{"compound": "rhombohedral CdLaLuSiO₆", "space_group": "#146", "method": "DFT (PBEsol)", "mean atomic volume [Å3/atom]": 11.8}
{"compound": "hexagonal KLiSe", "space_group": "#187", "method": "optPBE-vdW", "remark": "without LO-TO splitting", "maximum zone-center phonon frequency (no LO-TO splitting) [1/cm]": 364}
{"compound": "monoclinic SeOCl₂", "space_group": "#11", "method": "HSE06+D3", "calculated E_g [eV]": 4.43}
{"compound": "CdI2-type stannic selenide", "system": "-1% uniaxial strain parallel to [0001]", "method": "HSE06+D3(BJ)", "calculated E_g (direct) [eV]": 1.832, "expt.": "unstrained SnSe2 (CdI2 type (C6), P-3m1): smallest direct gap = 1.62 eV (direct transition, optical absorption)"}
{"compound": "triclinic Tl₄H₄TeSe₃", "space_group": "#1", "method": "SevenNet-l3i5+D3(BJ) (machine-learned potential)", "remark": "doubtful", "mean atomic volume [Å3/atom]": 26.1}
{"compound": "Si7C", "space_group": "Pmm2", "system": "-1.2% uniaxial strain along [010]", "method": "DFT-LDA", "mean atomic volume [Å3/atom]": 16.8}
{"compound": "orthorhombic scandium orthoarsenate", "space_group": "#65", "method": "hybrid DFT (HSE06)", "calculated E_g [eV]": 2.70}
{"compound": "Ba2BiTaO6", "space_group": "C2/m", "method": "OFR2", "heat of formation [eV atom⁻¹]": -2.65}
{"compound": "orthorhombic Sc₃Ir₂Ni", "space_group": "#65", "method": "HSE12", "calculated E_g [eV]": 0.00}
{"compound": "cubic TiIrZnAl", "space_group": "#216", "system": "-3% uniaxial strain parallel to [111]", "method": "PET-OMat-S (machine-learned potential)", "mean atomic volume [Å3/atom]": 14.4}
{"compound": "tetragonal SrHfAu₂", "space_group": "#123", "system": "fixed SrHfPd₂ cell", "method": "HISS", "electronic DOS in a window of about ±0.2 eV centered on the Fermi energy [states/eV per atom]": 0.502}
{"compound": "tetragonal Ca₃BeN₂O", "space_group": "#123", "method": "PET-OMAD-S (machine-learned potential)", "minimum optical phonon frequency ω_min at the Γ point (imaginary modes negative) [1/cm]": 127.8, "Tr(κ_L)/3 at 300 K [W/m-K]": 10.11, "300 K lattice thermal conductivity (LTC) transverse to the c axis [W/m-K]": 11.98, "c-axis phonon thermal conductivity κ_ph at T = 300 K [W/m-K]": 6.353, "κ_l,avg (300 K, no isotope scattering) [W/m-K]": 10.28}
{"compound": "cubic yttrium orthoniobate", "space_group": "#216", "method": "DD-RSH-CAM", "calculated E_g (direct) [eV]": 9.050, "expt.": "YNbO4 (monoclinic fergusonite, C2/c): band gap = 4.55 eV (powder, UV-vis diffuse reflectance)"}
{"compound": "ScZnAsO", "space_group": "P4/nmm", "method": "PET-MAD-S 1.6 (machine-learned potential)", "minimum optical phonon frequency ω_min at the Γ point (imaginary modes negative) [1/cm]": 25.68}
{"compound": "orthorhombic SrPdAl₃", "space_group": "#42", "method": "hybrid DFT (HSE06)", "calculated E_g [eV]": 0.00}
{"compound": "cubic NaBaScWO₆", "space_group": "#216", "method": "TPSS", "calculated E_g [eV]": 2.45}